Computed values

## MgCu2SnS4 (I-42m)
PBEsol results
hole mass (harmonic mean over directions): 0.252 m_e

## ZnAl₄As₄S (R3m)
PBEsol results
hole mass (harmonic mean over directions): 0.291 m_e

## MgPb₅Se₆ (R32)
r2SCAN results
hole mass (harmonic mean over directions): 0.262 m_e

## CuAlO2 (Pna21)
PBEsol results
remark: doubtful
hole mass (harmonic mean over directions): 6.141 m_e
measured: CuAlO2 (delafossite 3R, R-3m): hole mass 0.9 m_e (single crystal, in the basal plane, 300 K, ARPES)

## NaScSe₂ (P3m1)
PBEsol results
remark: doubtful
hole mass (harmonic mean over directions): 0.385 m_e

## TlLiZnS₂ (I4̄m2)
PBEsol results
hole mass (harmonic mean over directions): 0.496 m_e
shear modulus (Hill average): 17.36 GPa
Young's modulus (Hill average): 45.58 GPa
elastic constant C11: 82.57 GPa
elastic constant C12: 22.81 GPa

## BiAlO3 (R3c), on the lattice of BiFeO3
r2SCAN+rVV10 results
hole mass (harmonic mean over directions): 1.485 m_e

## Tl₂SnSeTe (P2₁/m)
MS2 results
hole mass (harmonic mean over directions): 0.148 m_e
median energy of the optical transitions: 2.225 eV

## wurtzite ZnSe (P63mc), -1.5% uniaxial strain along [1-100]
MGGAC results
hole mass (harmonic mean over directions): 0.464 m_e
measured: unstrained ZnSe (zincblende, F-43m): hole mass 0.6 m_e

## Pb₂Cd₂SnSe₅ (P1̄), at 3 GPa
r2SCAN results
hole mass (harmonic mean over directions): 0.335 m_e

## Cs₃VO₄ (Imm2)
HLE17 results
remark: doubtful
hole mass (harmonic mean over directions): 6.334 m_e

## HgMg₂S₃ (P3m1)
r2SCAN+rVV10 results
hole mass (harmonic mean over directions): 0.449 m_e

## C₁₆H₃₀Si₂ (P1̄), at 1.5 GPa
r2SCAN+D3(BJ) results
remark: doubtful: two programs disagree under rVV10
hole mass (harmonic mean over directions): 2.565 m_e

## YScN2 (C2/m)
r2SCAN results
hole mass (harmonic mean over directions): 0.373 m_e

## rhombohedral perovskite LaAlO₃, +3% shear deformation between [0001] and [112̄0]
r2SCAN results
hole mass (harmonic mean over directions): 1.482 m_e
median energy of the optical transitions: 9.646 eV
energy relative to the unstrained cell: 3.004 meV/atom
shear stress: 3.216 GPa

## C₂H₈N₂ (P2₁/c), at 2 GPa
TASK results
remark: doubtful
hole mass (harmonic mean over directions): 1.159 m_e

## Sn₂H₂Cl₄ (P2₁/c)
LAK results
hole mass (harmonic mean over directions): 2.154 m_e

## ordered Ga₀.₁₂₅Al₀.₈₇₅As (Pmm2)
SCAN results
hole mass (harmonic mean over directions): 0.237 m_e

## Bi₂WO₆ (C2/m), -2% (100) biaxial strain
PBEsol results
hole mass (harmonic mean over directions): 1.944 m_e
energy relative to the unstrained cell: 9.785 meV/atom
mean in-plane stress, positive in tension: -5.569 GPa

## KRb₅Ag₂Br₄ (C2/m), -1.5% [100] uniaxial strain
PBEsol results
remark: doubtful
hole mass (harmonic mean over directions): 1.448 m_e

## La₂MoO₆ (I4̄2m)
PBEsol results
remark: doubtful
hole mass (harmonic mean over directions): 2.115 m_e

## Ca₂ZnSO₆ (R3̄)
mTASK results
hole mass (harmonic mean over directions): 1.871 m_e

## InAl2BP4 (Cm)
LAK results
hole mass (harmonic mean over directions): 0.430 m_e

## Lu₂ScAlO₆ (C2/m)
r2SCAN+D3(BJ)-ATM results
hole mass (harmonic mean over directions): 1.296 m_e

## Ga₂AlP₃ (Cm), at 4 GPa
GLLB-SC results
hole mass (harmonic mean over directions): 0.368 m_e

## ordered Ga₀.₅Al₀.₅Se (P6̄m2)
rev-vdW-DF2 results
hole mass (harmonic mean over directions): 0.297 m_e
shear modulus (Hill average): 18.40 GPa
Young's modulus (Hill average): 45.81 GPa
elastic constant C11: 90.44 GPa
elastic constant C12: 24.40 GPa

## Cs₃CrO₈ (I4̄2m)
PBEsol results
hole mass (harmonic mean over directions): 6.803 m_e
largest spin moment on one atom: 1.099 μB
magnetocrystalline anisotropy (positive for an easy axis): 0.002 meV/atom
magnetocrystalline anisotropy per volume (positive for an easy axis): 0.022 MJ/m³
orbital moment of the most magnetic element: -0.032 μB

## 1T-HfS2 (P-3m1)
r2SCAN+D3(BJ) results
hole mass (harmonic mean over directions): 0.783 m_e

## vacancy-ordered double perovskite Rb₂SeBr₆ (Fm3̄m), -2.4% [111] uniaxial strain
TASK results
hole mass (harmonic mean over directions): 2.135 m_e

## Sc₂In₂Al₃N₇ (Cm), uniaxial [010] strain of -2.4%, laterally clamped
r2SCAN results
hole mass (harmonic mean over directions): 1.122 m_e
energy relative to the unstrained cell: 7.351 meV/atom
uniaxial stress, positive in tension: -9.271 GPa

## C6H14N4O4Te2 (P-1)
r2SCAN+D3(BJ)-ATM results
remark: doubtful
hole mass (harmonic mean over directions): 1.432 m_e

## Cs₃Ag₂Cl₃IBr (I4̄m2)
PBEsol results
hole mass (harmonic mean over directions): 0.694 m_e